First-principles data

Q: What does LDA (VWN) give for cubic perovskite AlBiO3?
A: The calculated direct band gap is 1.918 eV.

Task: estimate the PBEsol result for CaAt2 (P-3m1).
Answer: calculated direct band gap 2.904 eV

Q: What does r2SCAN give for Ag2In2Te3S (C2, #5)?
A: The calculated direct band gap is 0.564 eV.

Q: What does HSE06 give for In2Ga2PAsSb2 (Amm2, #38) (at the lattice parameters of Al2In2PAsSb2)?
A: The calculated direct band gap is 0.214 eV.

Q: What does evGW@r2SCAN give for KCdCl2Br (P4/mmm, #123)?
A: The calculated direct band gap is 5.235 eV.

Q: What does HSE06 give for In2Tl2Al3P7 (R3m, #160)?
A: The calculated direct band gap is 0.916 eV.

Q: What does optB88-vdW give for SrLaCuS3 (Cmcm, #63) (+1.6% uniaxial deformation along [010], cell otherwise fixed)?
A: The calculated direct band gap is 1.595 eV.
As measured, unstrained SrLaCuS3 (alloy, Pnma) has a band gap of 1.86 eV (diffuse reflectance).

Task: estimate the HSE06 result for Sr2LuNbO6 (C2/m).
Answer: calculated direct band gap 4.861 eV